| Formula | Symmetry | Case | Theory | Result | experiment |
|---|---|---|---|---|---|
| Nb2S7Ta2Te | Pm | at the lattice parameters of Nb2Re2S7Te | TASK | DOS near EF (about ±0.4 eV) 0.550 states/eV per atom | - |
| Co5CuMo2 | Amm2 | - | MACE-MPA-0 (machine-learned potential) | modulus of rigidity (Hill average) 114.8 GPa; VRH Young's modulus 295.5 GPa; Poisson's ratio (Voigt–Reuss–Hill average) 0.287; isotropic aggregate VP 6.292 km s⁻¹; vt (polycrystal) 3.437 km s⁻¹; Debye temperature from elastic wave velocities 501.9 K | - |
| Au7Cu | I4/mmm | - | r2SCAN | lowest Γ-point phonon frequency excluding acoustic modes (imaginary reported as negative) 50.44 cm^-1 | - |
| Hf2Nb2WC5 | R3m | +1.6% biaxial strain in the (0001) plane | r2SCAN | ε⊥ (normal to the (0001) plane) -0.965 % | - |
| MoPt2Se4STe | Cm | - | r2SCAN | mean distance between the molybdenum site and the 8 closest atoms 2.735 Å | - |
| PtS3SeZr | Pm | - | RPA@r2SCAN | formation energy per atom -1.0 eV per atom | - |
| FeO4Zn3 | Amm2 | moments aligned ↑↑↓ | PBEsol | DOS near EF (about ±0.4 eV) 0.367 states/eV per atom; near-EF spin polarization -26.21 %; highest spin moment of any atom 3.514 Bohr magnetons | - |
| Au5Sn | R32 | - | PET-OMAD-S (machine-learned potential) | cell volume per atom 18 Å³/atom | volume 17.88 Å³/atom (diffraction) |